Simulation summary

At the SevenNet-0 (machine-learned potential) level, ZnCaO2 (#141) shows an elastic stiffness constant C44 of 40.02 GPa, a VRH Poisson's ratio of 0.322, an aggregate compressional wave velocity VP of 6.242 km s⁻¹, a transverse elastic wave velocity in the polycrystal of 3.202 km s⁻¹ and a θD from elastic constants of 464.4 K. At the PBEsol level, TiSi3C4 (#115) ((001) biaxial strain, ε = +1%) shows a direction-averaged hole mass mh (harmonic mean) of 0.670 m_e, a VRH shear modulus G of 98.63 GPa, a Hill-averaged Young's modulus of 253.4 GPa, an elastic stiffness constant C11 of 411.5 GPa and an elastic stiffness constant C12 of 41.78 GPa. According to PBE, rock-salt SrS (Fm-3m) (at 1 GPa) has a volume of 27.7 Å³ per atom. Measurements on SrS (Fm-3m) at ambient pressure find a volume of 27.27 Å³/atom (diffraction). According to r2SCAN, Ta3Si (#223) (keeping the V3Si lattice) has an average DOS within approximately ±0.2 eV of the Fermi level of 0.660 states/eV per atom. At the SevenNet-l3i5 (machine-learned potential) level, Zn3CdO4 (#215) shows a VRH shear modulus G of 30.51 GPa, a Hill-averaged Young's modulus of 84.46 GPa, an elastic stiffness constant C11 of 141.5 GPa, an elastic stiffness constant C12 of 111.7 GPa, an elastic stiffness constant C44 of 49.06 GPa and a VRH Poisson's ratio of 0.384. At the bond-order (force field) level, zinc-blende CdSe shows a volume of 27.6 Å³ per atom. Experiment gives CdSe (P63mc) a volume of 28.05 Å³/atom (diffraction). At the PBEsol level, Li2CN2 (#139) ((001) biaxial strain, ε = +1.5%) shows a lattice parameter a of 3.713 Å, a lattice parameter c of 8.610 Å, a crystal density of 1.508 g/cm^3, a nearest-neighbor distance averaged over all atoms of 1.570 Å, a shortest N nearest-neighbour distance of 1.236 Å and a maximum first-shell N–neighbour separation r_max of 1.236 Å. Experiment gives unstrained Li2CN2 (tetragonal, I4/mmm) a = 3.69, c = 8.67 Å and a density of 1.51 g/cm³. According to SevenNet-l3i5 (machine-learned potential), stannite Cu2CdSiTe4 (I-42m) has a volume of 28.7 Å³ per atom. According to rigid-ion Morse (force field), alpha-quartz SiO2 (P3221) has a volume of 12.7 Å³ per atom. When it is measured, the volume is 12.55 Å³/atom (diffraction). According to r2SCAN, TaNb2CN2 (P3m1) has an intrinsic resistivity at 300 K of 22.7 uOhm cm. According to GW (G0W0 from PBE), half-Heusler PdTiGe (at a pressure of 5 GPa) has a calculated minimum direct energy gap of 1.960 eV. According to GFN1-xTB (tight binding), zinc-blende AlAs (+0.5% uniaxial deformation along [001]) has a strain energy of 0.070 meV/atom and a uniaxial stress (tension positive) of 0.233 GPa.